Ti2NbMoN2 (space group P4mm) by HSE06 hybrid DFT → average volume per atom 12 Å³/atom
GaB2P3 (space group P3m1) by PET-OMAD-S (machine-learned potential) (remark: doubtful: the cell isn't fully relaxed) → average volume per atom 14 Å³/atom
V2NbC2 (space group C2/c) by DFT (PBEsol) → average volume per atom 11 Å³/atom
Sc2SbSe (space group P-6m2) by DFT (PBEsol) → average volume per atom 22 Å³/atom
AuCuGa2Se4 (space group I-42m) by HISS → average volume per atom 23 Å³/atom
BaGaN (space group P4/nmm) by DFT (PBEsol) → average volume per atom 21 Å³/atom
FrLaS2 (space group P63/mmc) by PET-MAD-S 1.6+D3(BJ) (machine-learned potential) → average volume per atom 33 Å³/atom
Rb2K3AgO2Te (space group Pmm2), +2% biaxial strain in the (100) plane by MACE-MPA-0 (machine-learned potential) → average volume per atom 33 Å³/atom
SrCa3Ni4C4 (space group I-42m) by DFT (PBEsol) → average volume per atom 16 Å³/atom
Al3InNP3 (space group Cm) by PET-OMat-S (machine-learned potential) → average volume per atom 19 Å³/atom
MgY2HfO6 (space group R-3) by DFT (PBEsol) → average volume per atom 12 Å³/atom
YCo2P2 (space group I4/mmm), -0.8% biaxial strain in the (100) plane by DFT (PBEsol) → average volume per atom 13 Å³/atom
MgCuLa (space group P-62m) by r2SCAN meta-GGA → average volume per atom 25 Å³/atom
Al4PAs2Sb (space group R3m) by DFT-LDA → average volume per atom 23 Å³/atom
W6PbGe2P3 (space group Cmm2) by DFT (PBEsol) → average volume per atom 15 Å³/atom
Hg3Zn3Se2S2Te2 (space group Cm) by optB88-vdW → average volume per atom 28 Å³/atom
Hf2PdPt3 (space group P4mm) by r2SCAN meta-GGA → average volume per atom 17 Å³/atom
GaInS2 (space group R-3m) by DFT (PBEsol) → average volume per atom 20 Å³/atom
LaIrZn (space group P-6m2), +1.6% uniaxial strain along [1-100] by r2SCAN meta-GGA → average volume per atom 22 Å³/atom
BaPtZn (space group Cmcm) by PET-MAD-S 1.6 (machine-learned potential) → average volume per atom 26 Å³/atom
CdHg2MgTe4 (space group I-4) by r2SCAN meta-GGA → average volume per atom 35 Å³/atom
wurtzite-derived Zn2PN3, -1% biaxial strain in the (010) plane by DFT (PBEsol) → average volume per atom 10 Å³/atom
ZrTaB4 (space group Immm) by PET-MAD-S 1.6 (machine-learned potential) → average volume per atom 10 Å³/atom
YRh2AlGa (space group Fmm2) by r2SCAN meta-GGA → average volume per atom 18 Å³/atom
ZrOHI (space group R-3m) by rVV10 → average volume per atom 16 Å³/atom
Sn2HfGeN4 (space group Cm) by PET-MAD-S 1.6 (machine-learned potential) → average volume per atom 15 Å³/atom
CdAl2Te2Se2 (space group C2) by r2SCAN meta-GGA → average volume per atom 30 Å³/atom
SrAuO2 (space group R-3m) by r²SCAN+D3(BJ)-ATM → average volume per atom 20 Å³/atom
Gd3NiAg2 (space group P4/mmm) by r2SCAN meta-GGA → average volume per atom 23 Å³/atom
Rb2CaCdF6 (space group Fm-3m) by DFT (PBEsol) → average volume per atom 17 Å³/atom
hexagonal Al4SiC4, +3% uniaxial strain along [1-100] by PBE0 → average volume per atom 11 Å³/atom; vs measured: unstrained Al4SiC4 (P63mc): volume 11.20 Å³/atom (298 K, diffraction)
CsLaO2 (space group P6_3/mmc) by HSE06 hybrid DFT → average volume per atom 21 Å³/atom